## AgAl (R-3m, No. 166), -3% [1-100] uniaxial strain, lateral dimensions fixed
PBEsol results
density of states N(E) averaged over approximately E_F ± 0.2 eV: 0.323 states/eV per atom
elastic strain energy: 6.030 meV per atom
uniaxial stress σ (positive in tension): -4.458 GPa

## AgTe (Fm-3m)
LDA results
density of states N(E) averaged over approximately E_F ± 0.2 eV: 0.513 states/eV per atom
⟨v_F⟩: 9.679 10⁵ m/s

## CrN5Ti4 (R-3m, No. 166), at 3 GPa
PBE results
net spin moment: 0.21 μ_B/atom

## Si2TaW (P4/mmm, No. 123)
PBEsol results
mean atomic volume: 16.1 A^3/atom

## trigonal O2SY2, (11-20) in-plane biaxial strain of +2%
HSE03 results
calculated lowest direct bandgap: 3.957 eV

## O6PbSnTi2 (P4/mmm, No. 123), at 1.5 GPa
PBEsol results
relative volume variation: -0.754 %

## 2H-SZn, uniaxially strained by +2.4% along [11-20]
LDA results
elastic strain energy: 2.930 meV per atom
uniaxial stress σ (positive in tension): 2.060 GPa

## I2KNa (R-3m, No. 166), (0001) in-plane biaxial strain of +3%, no out-of-plane cell relaxation
PET-MAD-S 1.6 (machine-learned potential) results
remark: without LO-TO splitting
ω_max(Γ): 139 cm⁻¹

## rock-salt ClCs
r2SCAN results
calculated energy band gap: 5.47 eV
expt.: ClCs (ClCs type, Pm-3m): band gap 8.3 eV (mostly low-temperature values)

## SnCSi2O8 (P3m1), at 1.5 GPa
HSE06@PBE results
calculated energy band gap: 4.81 eV

## CoGeIrSi (P21, No. 4), uniaxially strained by -1.5% along [100]
PBE results
elastic strain energy: 1.385 meV per atom
uniaxial stress σ (positive in tension): -2.311 GPa

## CuNi7 (Fm-3m, No. 225)
revPBE results
density of states N(E) averaged over approximately E_F ± 0.2 eV: 1.322 states/eV per atom
near-E_F spin polarization: -73.29 %
maximum local spin moment: 0.621 μB

## Al2CuNi2 (P3m1, No. 156)
LDA (VWN) results
density of states N(E) averaged over approximately E_F ± 0.2 eV: 0.545 states/eV per atom

## rutile-type F2Fe
r2SCAN results
mean atomic volume: 12.0 A^3/atom
expt.: volume 12.17 Å³/atom (diffraction)

## GaS, sheet, +3% in-plane biaxial strain
PBE results
electron affinity: 4.47 eV

## CdMgSe4Zn2 (P-42m, No. 111)
HSE06@PBE results
calculated energy band gap: 2.10 eV

## AlIn2O6Y (P3m1, No. 156), at 9 GPa
LDA results
CBM effective mass: 0.28 mₑ

## monoclinic InSe (C2/m)
r2SCAN+D3(BJ) results
calculated lowest direct bandgap: 1.436 eV
expt.: InSe (layered): smallest direct gap 1.42 eV (optical)

## CoGeHf2Si3 (Cmcm, No. 63)
PBE results
net spin moment: 0.00 μ_B/atom

## HfSe2SnTe2 (C2, No. 5), uniaxially strained by +1.5% along [100]
GW (G0W0 from PBE) results
calculated energy band gap: 1.34 eV

## CsSrCl3 (Cm), +1.5% uniaxial strain along [100]
PBEsol results
elastic strain energy: 0.367 meV per atom
uniaxial stress σ (positive in tension): 0.240 GPa

## Mo4N3 (I4/mmm)
PBE results
remark: doubtful: it includes the strain energy of another functional's geometry
formation energy: -0.34 eV per atom

## KO6SV (P212121, No. 19), sheared by +5.4% between the [100] and [010] axes
LDA results
mean nearest-neighbour distance: 1.658 Å
shortest V–X distance (X in the first shell): 1.592 Å
maximum distance from V to its first-shell neighbors: 1.792 Å

## La3Ni2 (R-3)
PET-OMat-S (machine-learned potential) results
formation energy: -0.26 eV per atom

## F4FeIn2 (I4/mmm, No. 139)
LDA+U results
net spin moment: 0.57 μ_B/atom

## BaMo2O6Sr (P4/mmm, No. 123), (001) in-plane biaxial strain of -3.6%
PW91 results
density of states N(E) averaged over approximately E_F ± 0.2 eV: 0.344 states/eV per atom

## MgO3Zn2 (P3m1, No. 156), (0001) in-plane biaxial strain of -3%
rigid-ion Morse (force field) results
remark: without LO-TO splitting
ω_max(Γ): 732 cm⁻¹

## N4Nb3Ta (Imm2, No. 44)
LDA results
density of states N(E) averaged over approximately E_F ± 0.2 eV: 0.098 states/eV per atom

## Ba2Bi2O5 (P21/c, No. 14)
PBE results
mean atomic volume: 19.7 A^3/atom

## Nb2W (P-3m1, No. 164), (0001) in-plane biaxial strain of +1%
PBEsol results
mean atomic volume: 16.8 A^3/atom

## O6PbSn2Zr (Fm-3m, No. 225)
PBEsol results
remark: without LO-TO splitting
ω_max(Γ): 800 cm⁻¹

## AuLaO2 (P-6m2, No. 187)
SevenNet-0 (machine-learned potential) results
remark: doubtful: it relaxed to a cell whose proportions differ from the given one's by over 8%
mean atomic volume: 19.8 A^3/atom